titanium(IV) fluoride (TiF₄) (I4₁22) was studied in r²SCAN, where its mean atomic volume equals 21.7 Å3/atom.

In(OH)F₂ (Cc) was studied in HSE06, where its theoretical electronic band gap equals 4.88 eV.

Within r²SCAN, Li₃AuS₂ (P4₂/mcm) is found to have a formation energy per atom of -1.16 eV/atom.

Mg₂AlSbSe₅ (P3m1) was studied in a fit to the RPA's screening (on r2SCAN's bands), where its range-separation parameter μ equals 1.18 Å⁻¹.

In the lab, MnPO4·H2O (C2/c) shows a volume of 9.05 Å³/atom (4 K, diffraction). serrabrancaite (MnPO₄·H₂O) was studied in r2SCAN+U+rVV10, where its mean atomic volume equals 9.7 Å3/atom.

Within PBE, Gd2FeIr3 (R-3m) is found to have a magnetization M of 1.95 μB/atom.

In the lab, Sr2Sb2O2S3 (P21/c) shows a band gap of 2.44 eV (powder, diffuse reflectance). Within DD-r2SCANH with spin-orbit coupling, Sr₂Sb₂O₂S₃ (C2) is found to have a theoretical electronic band gap of 2.39 eV.

Within r²SCAN, Co₆P (P4/mmm) is found to have a calculated density of 8.20 g/cm^3, a crystal binding energy relative to isolated atoms of 4.57 eV/atom and a N(EF) of 0.934 per eV per atom.

La₃Ru₂Rh₄Ga₉ (Cmmm) was studied in r²SCAN, where its magnetization M equals 0.00 μB/atom.

Within r²SCAN, ScVNiAl (F4̄3m) is found to have a mean atomic volume of 15.0 Å3/atom.

Within r2SCAN+U, Na₂Mn₂GaO₄F (R3̄m) is found to have a formation energy per atom of -2.17 eV/atom.

Within r²SCAN, Ca₂ZnSi₃ (P6/mmm) is found to have a theoretical electronic band gap of 0.00 eV.